Computed values

InAl3Sb4 (space group Pmm2) by PBE => lattice constant a 4.472 Å, lattice constant b 8.948 Å, lattice constant c 6.328 Å, density 4.477 g/cm³, mean distance to the nearest neighbour 2.716 Å
K2AgFeF6 (space group Fm-3m) by CHGNet 0.3.0 (machine-learned potential) (remark: not the ground state) => volume 17 Å³/atom
Ca2ZrRuO6 (space group P4/mmm) by PBEsol (remark: not the ground state) => density of states within about 0.2 eV of the Fermi level 0.427 states/eV per atom, spin polarisation near the Fermi level 5.71 %
Cd2SeTe (space group P3m1), -3% uniaxial strain along [1-100] by bond-order (force field) => energy relative to the unstrained cell 3.528 meV/atom, uniaxial stress, positive in tension -1.267 GPa
Rb4PtPdC4 (space group P-3m1), +3% biaxial strain in the (0001) plane by PBEsol => lattice constant a 5.500 Å, lattice constant c 10.41 Å, density 4.208 g/cm³, mean distance to the nearest neighbour 2.191 Å, shortest distance from Pt to its first shell of neighbours 1.960 Å, longest distance from Pt to its first shell of neighbours 1.960 Å
LiGaHf2O6 (space group P4/mmm) by PBE => density 6.466 g/cm³, mean distance to the nearest neighbour 2.199 Å, lattice constant a 4.080 Å, lattice constant c 8.169 Å, mean distance from the Hf site to its 6 nearest neighbours 2.049 Å
CsNC (space group Amm2) by r2SCAN+D4 => energy of formation -0.4 eV/atom; vs experiment: CsNC (Pm-3m): formation enthalpy = -121 kJ/mol (298.15 K)
HfZr2N3 (space group C2/m), +6.75% shear strain between [100] and [010] by PET-OMat-S (machine-learned potential) => energy relative to the unstrained cell 22.95 meV/atom, shear stress 9.322 GPa
NbS2Cl2 (space group C2/m) by PBE => hole mass (harmonic mean over directions) 2.275 m_e
BN (space group P-6m2) by rev-vdW-DF2 => lowest optical phonon at the zone centre (negative if imaginary) 48.80 cm⁻¹
AgGaSeTe (space group R3m) by r2SCAN+D4 => density of states within about 0.2 eV of the Fermi level 0.671 states/eV per atom, mean Fermi velocity 4.726 10⁵ m/s
Ta2CrMoP4 (space group P3m1) by LDA (remark: doubtful: it includes the strain energy of another functional's geometry) => energy of formation -0.8 eV/atom
orthorhombic tridymite (SiO2) (space group C2221), +1.5% uniaxial strain along [010] by CHGNet 0.3.0 (machine-learned potential) => energy relative to the unstrained cell 0.552 meV/atom, uniaxial stress, positive in tension 0.343 GPa
WMoO6 (space group P4/n), +1% biaxial strain in the (001) plane by PBE => strain normal to the (001) plane -0.347 %
Cu3Au-type TiZn3 by r²SCAN => volume 15 Å³/atom; vs experiment: volume = 15.20 Å³/atom (diffraction)
Tb2BiO2 (space group I4/mmm), +3% biaxial strain in the (100) plane, other dimensions held by PBE (remark: doubtful) => energy relative to the unstrained cell 12.13 meV/atom